Computed values

Task: estimate the optB88-vdW result for Sc2InGa2N5 (space group R-3m) (+1.5% biaxial strain in the (0001) plane).
Answer: calculated band gap 0.92 eV

Task: estimate the DFT-PBEsol result for NbC2 (space group P6/mmm) (on the lattice of NbB2).
Answer: calculated band gap 0.00 eV

Q: What does DFT-PBEsol give for CdZnS2 (space group R3m) (-2.4% uniaxial strain along [0001])?
A: The calculated band gap is 1.32 eV.

Task: estimate the LDA+SOC result for SiS2 (silicon disulfide) (space group P42/nmc) (on the lattice of GeS2).
Answer: calculated band gap 1.28 eV

Q: What does DFT (LDA) give for W2Mo2S5Se3 (space group P3m1) (+2.4% biaxial strain in the (0001) plane)?
A: The calculated band gap is 0.00 eV.

Task: estimate the DFT-PBEsol result for CuAl5 (space group P4/mmm).
Answer: calculated band gap 0.00 eV

Task: estimate the hybrid DFT (HSE06) result for LuNbO4 (lutetium niobate) (space group P-4m2) (on the lattice of ScNbO4).
Answer: calculated band gap 3.00 eV

Task: estimate the HSE06@PBE result for MgCdSSe (space group P3m1) (-2.4% biaxial strain in the (10-10) plane).
Answer: calculated band gap 2.19 eV

Task: estimate the DFT-PBE result for Ba2TiTaO6 (space group P4/mmm) (-2.25% biaxial strain in the (001) plane, other dimensions held).
Answer: calculated band gap 0.00 eV

Task: estimate the DFT (r2SCAN) result for 2H-ScCuO2 (space group P63/mmc).
Answer: calculated band gap 2.57 eV
In the lab, ScCuO2 (phase not stated) shows an optical gap of 3.3 eV.

Task: estimate the DFT-PBEsol result for NiAs-type MoN (space group P63/mmc) (-2.4% biaxial strain in the (10-10) plane, other dimensions held).
Answer: calculated band gap 0.00 eV
In the lab, unstrained MoN (hexagonal, ordered, P63mc) shows a band gap of 0 eV (a metal, no gap).

Task: estimate the r2SCAN+rVV10 result for ScZnInO4 (space group R3m) (+2% biaxial strain in the (0001) plane).
Answer: calculated band gap 2.23 eV

Task: estimate the vdW-DF-cx result for Sn3MoSe8 (space group Pmm2).
Answer: calculated band gap 0.00 eV

Task: estimate the B3LYP result for anatase (titanium dioxide) (+2% biaxial strain in the (001) plane).
Answer: calculated band gap 3.71 eV
As measured, unstrained TiO2 (anatase, I41/amd) has a band gap of 3.2 eV (bulk value).

Task: estimate the PBE+D3(BJ) result for LuGaSn (space group Imma) (at 1.5 GPa).
Answer: calculated band gap 0.00 eV

Task: estimate the SCAN result for LaYSc2O6 (space group Pm) (at 4.5 GPa).
Answer: calculated band gap 3.80 eV

Task: estimate the LAK result for hcp platinum (+3% biaxial strain in the (0001) plane).
Answer: calculated band gap 0.00 eV
As measured, unstrained Pt (Fm-3m) has a band gap of 0 eV (a metal, no gap).

Q: What does SCAN give for Sn2Si4C3Ge3 (space group Cm) (-1.2% biaxial strain in the (010) plane)?
A: The calculated band gap is 0.00 eV.

Q: What does HSE06@PBE give for SiO2 (space group I4/mmm) (+1.5% biaxial strain in the (001) plane, other dimensions held)?
A: The calculated band gap is 7.11 eV.
When unstrained SiO2 (α-quartz, P3121) is measured, the band gap is 8.9 eV.

Task: estimate the DFT (r2SCAN) result for Co2PtNiGe8 (space group C2/m) (+1.6% biaxial strain in the (001) plane, other dimensions held).
Answer: calculated band gap 0.00 eV

Q: What does GW (G0W0 from PBE) give for hawleyite (cadmium sulfide) (+3% biaxial strain in the (111) plane, other dimensions held)?
A: The calculated band gap is 1.53 eV.
When unstrained CdS (cubic, F-43m) is measured, the band gap is 2.41 eV.

Q: What does HSEsol give for ZrAl2 (zirconium dialuminide) (space group Fd-3m)?
A: The calculated band gap is 0.00 eV.
When ZrAl2 (P63/mmc) is measured, the band gap is 0 eV (a metal, no gap).

Task: estimate the HSEsol result for InScO3 (space group C2/m) (at 2.5 GPa).
Answer: calculated band gap 4.57 eV

Q: What does HSE06@PBE give for zinc-blende indium phosphide (+1.5% uniaxial strain along [110], other dimensions held)?
A: The calculated band gap is 1.12 eV.
Measurements on unstrained InP (sphalerite, F-43m) find a band gap of 1.35 eV (at Γ).